DFT results

When TiZrSnS6 [Cm, monoclinic] ((001) biaxial strain, ε = -1.6%) is calculated with rVV10, the computed min. direct gap is 0.644 eV. We ran hybrid DFT (HSE06) on strontiofluorite (SrF2) and found that its computed min. direct gap is 9.099 eV. We ran WC on AcAgOSe [P4/nmm, tetragonal] and found that its computed min. direct gap is 0.855 eV. We ran hybrid DFT (HSE06) on K2CdBr2Cl2 [C2/m, monoclinic] ((001) biaxial strain, ε∥ = -2.25%, ε⊥ = 0) and found that its computed min. direct gap is 4.855 eV, its strain energy is 4.084 meV per atom and its average in-plane normal stress (+ tensile, − compressive) is -0.970 GPa. When Au2InAlS2Se2 [C2, monoclinic] is calculated with hybrid DFT (HSE06), the computed min. direct gap is 2.752 eV. We ran HISS on Al2S2ClBr [Cm] (-1.2% biaxial strain in the (010) plane) and found that its computed min. direct gap is 5.030 eV. When CaZnHf2O6 [Imm2, orthorhombic] is calculated with GW (G0W0 from PBEsol), the computed min. direct gap is 4.776 eV. Experiment gives unstrained Na3PS4 (P-421c) a band gap of 4.05 eV (powder, UV-vis diffuse reflectance). When Na3PS4 [Pmn21, orthorhombic] (using the Ag3PS4 cell parameters) is calculated with optB88-vdW, the computed min. direct gap is 2.545 eV.